In3PAs2 [Imm2] was studied in GFN1-xTB (tight binding), where its volume equals 28 Å³/atom. Within r2SCAN, SrSnO3 (strontium tin oxide) [Imma, No. 74] is found to have a volume of 13 Å³/atom. When SrSnO3 (Pnma) is measured, the volume is 13.13 Å³/atom (diffraction). AgGaSSe [I212121] was studied in SevenNet-0 (machine-learned potential), where its volume equals 24 Å³/atom. Al was studied in PBE, where its volume equals 16 Å³/atom. When it is measured, the volume is 16.41 Å³/atom (diffraction).